DFT results

| Crystal | Space group | System | Theory | Remark | Result | expt. |
|---|---|---|---|---|---|---|
| alpha-aluminum | - | at 2.5 GPa | EAM (force field) | - | mean atomic volume 16.1 Å³ per atom | Al (Fm-3m) at ambient pressure: volume 16.60 Å³/atom (diffraction) |
| BrO3Rb | R3m, No. 160 | - | GGA-PBEsol | - | shear modulus (VRH average) 12.81 GPa; VRH-averaged elastic modulus E 31.46 GPa; elastic stiffness constant C11 43.59 GPa; elastic stiffness constant C12 12.69 GPa; elastic stiffness constant C13 11.56 GPa; elastic stiffness constant C33 23.06 GPa | - |
| marcasite FeS2 | Pnnm | +1.5% uniaxial strain along [001] | HSE06 hybrid DFT | - | calculated direct band gap 2.645 eV | - |
| O4SiSn | I-4, No. 82 | - | GLLB-SC | - | calculated direct band gap 6.721 eV | - |
| AgSn3 | P-6m2, No. 187 | - | GGA-PBE | doubtful | average Fermi velocity 10.01 10⁵ m/s | - |
| BaZn2P2 | I4/mmm | - | PET-OMAD-S (machine-learned potential) | - | mean atomic volume 20.5 Å³ per atom | volume 21.37 Å³/atom (diffraction) |
| hexagonal cadmium selenide | - | - | HSE06 hybrid DFT | - | calculated direct band gap 1.573 eV | band gap 1.7 eV (bulk) |
| CHfNTa | P4/mmm, No. 123 | on the lattice of TiTaCN | GGA-PBEsol | - | ρλ figure of merit for basal-plane transport 7.255 10⁻¹⁶ Ω m²; out-of-plane (c-axis) ρλ product 6.559 10⁻¹⁶ Ω m² | - |
| GaPPt5 | P4/mmm, No. 123 | - | r2SCAN meta-GGA | - | density of states N(E) averaged over approximately EF ± 0.2 eV 0.142 states/eV per atom | - |
| B2 RuZr | - | - | LAK | - | density of states N(E) averaged over approximately EF ± 0.2 eV 0.227 states/eV per atom; average Fermi velocity 7.057 10⁵ m/s; shear modulus (VRH average) 91.43 GPa; VRH-averaged elastic modulus E 233.5 GPa; elastic stiffness constant C11 347.1 GPa; elastic stiffness constant C12 88.17 GPa | - |
| NaCl-type strontium oxide | - | -1% biaxial strain in the (111) plane | PBEsol+D3(BJ) | - | average electron effective mass 0.49 m_e | unstrained SrO (Fm-3m): electron mass 0.77 m_e (polaron, Hall mobility) |
| Zn2SeTe | P-4m2 | -2.4% biaxial strain in the (001) plane | GGA-PBEsol | - | mean atomic volume 24.5 Å³ per atom | - |